hexagonal Ge1 La1 Zn1 (P63/mmc) was studied in PBEsol (remark: without LO-TO splitting), where its highest phonon wavenumber at q = 0 (without LO–TO splitting) equals 246 cm^-1.
tetragonal La1 Rh1 Si2 Tl4 (P4/mmm) was studied in PET-MAD-S 1.6 (machine-learned potential) (remark: doubtful: it relaxed to a cell whose proportions differ from the given one's by over 8%; without LO-TO splitting), where its highest phonon wavenumber at q = 0 (without LO–TO splitting) equals 470 cm^-1.
orthorhombic Al2 W1 Zn1 (Pmm2) was studied in PET-OMAD-S (machine-learned potential) (remark: without LO-TO splitting), where its highest phonon wavenumber at q = 0 (without LO–TO splitting) equals 333 cm^-1.
Within PET-OMAD-S (machine-learned potential), hexagonal Al2 B6 Li1 (P6/mmm) (remark: without LO-TO splitting) is found to have a highest phonon wavenumber at q = 0 (without LO–TO splitting) of 912 cm^-1.
Within MACE-MPA-0 (machine-learned potential), hexagonal Mo1 N2 Zr1 (P-6m2) (remark: doubtful: it relaxed to a cell whose proportions differ from the given one's by over 8%; without LO-TO splitting) is found to have a highest phonon wavenumber at q = 0 (without LO–TO splitting) of 461 cm^-1.
monoclinic Be1 Cd1 Mg4 S6 (P2/m) was studied in PBEsol (remark: without LO-TO splitting), where its highest phonon wavenumber at q = 0 (without LO–TO splitting) equals 387 cm^-1.
cubic Ni1 Ru7 (Fm-3m) was studied in PBEsol (remark: without LO-TO splitting), where its highest phonon wavenumber at q = 0 (without LO–TO splitting) equals 213 cm^-1.
orthorhombic B3 W2 (Imm2) was studied in SevenNet-0 (machine-learned potential) (remark: without LO-TO splitting), where its highest phonon wavenumber at q = 0 (without LO–TO splitting) equals 827 cm^-1.
tetragonal Al4 Co1 Ir2 (P4/mmm) was studied in MACE-MPA-0 (machine-learned potential) (remark: without LO-TO splitting), where its highest phonon wavenumber at q = 0 (without LO–TO splitting) equals 364 cm^-1.
Within PET-OMAD-S (machine-learned potential), tetragonal Bi5 Cu4 Y2 (I4/mmm) (remark: without LO-TO splitting) is found to have a highest phonon wavenumber at q = 0 (without LO–TO splitting) of 172 cm^-1.
tetragonal F1 Lu1 O3 Sr2 (P4/nmm) was studied in SevenNet-0+D3(BJ) (machine-learned potential) (remark: without LO-TO splitting), where its highest phonon wavenumber at q = 0 (without LO–TO splitting) equals 616 cm^-1.
tetragonal Hf1 Sn4 Ti1 Zr4 (P4/m) was studied in PET-OMat-S (machine-learned potential) (remark: without LO-TO splitting), where its highest phonon wavenumber at q = 0 (without LO–TO splitting) equals 232 cm^-1.
Mg2Cd3Se3Te2 (R3m) was studied in PET-MAD-S 1.6+D3(BJ) (machine-learned potential) (remark: without LO-TO splitting), where its highest phonon wavenumber at q = 0 (without LO–TO splitting) equals 328 cm^-1.
Within MACE-MPA-0 (machine-learned potential), monoclinic Ag2 S1 Se3 Si1 Zn1 (Cm) (remark: without LO-TO splitting) is found to have a highest phonon wavenumber at q = 0 (without LO–TO splitting) of 428 cm^-1.
rhombohedral Hf1 K1 Te2 (R3m) was studied in PBEsol (remark: without LO-TO splitting), where its highest phonon wavenumber at q = 0 (without LO–TO splitting) equals 184 cm^-1.
Bi3SbS3 (P21/m) was studied in PET-OMAD-S (machine-learned potential) (remark: without LO-TO splitting), where its highest phonon wavenumber at q = 0 (without LO–TO splitting) equals 278 cm^-1.
Within PET-OMAD-S (machine-learned potential), Sc6PtSe2 (P-62m) (remark: without LO-TO splitting) is found to have a highest phonon wavenumber at q = 0 (without LO–TO splitting) of 272 cm^-1.
orthorhombic Co1 Ir2 Mo1 (Amm2) was studied in MACE-MPA-0 (machine-learned potential) (remark: without LO-TO splitting), where its highest phonon wavenumber at q = 0 (without LO–TO splitting) equals 197 cm^-1.
Within SevenNet-0 (machine-learned potential), rhombohedral Ag1 Cu4 Pt2 (R3m) (remark: without LO-TO splitting) is found to have a highest phonon wavenumber at q = 0 (without LO–TO splitting) of 267 cm^-1.
Within SOGGA, rhombohedral Ca2 La1 O6 Ta1 (R-3) (remark: without LO-TO splitting) is found to have a highest phonon wavenumber at q = 0 (without LO–TO splitting) of 757 cm^-1.
Experimentally, B1 H2 N1 (P43212) at ambient pressure has a highest zone-centre phonon of 3442 cm⁻¹ (105 K, ATR infrared spectroscopy). Within r²SCAN+D3(BJ), tetragonal B1 H2 N1 (P43212) (at 1 GPa) (remark: without LO-TO splitting) is found to have a highest phonon wavenumber at q = 0 (without LO–TO splitting) of 3602 cm^-1.
orthorhombic Al6 Co5 (Immm) was studied in PET-OMat-S (machine-learned potential) (remark: without LO-TO splitting), where its highest phonon wavenumber at q = 0 (without LO–TO splitting) equals 393 cm^-1.
BaCaMg4As4 (Cmme) was studied in PET-MAD-S 1.6 (machine-learned potential) (remark: without LO-TO splitting), where its highest phonon wavenumber at q = 0 (without LO–TO splitting) equals 375 cm^-1.
orthorhombic Co4 Ge4 Zr3 (Immm) was studied in PET-OMat-S (machine-learned potential) (remark: without LO-TO splitting), where its highest phonon wavenumber at q = 0 (without LO–TO splitting) equals 294 cm^-1.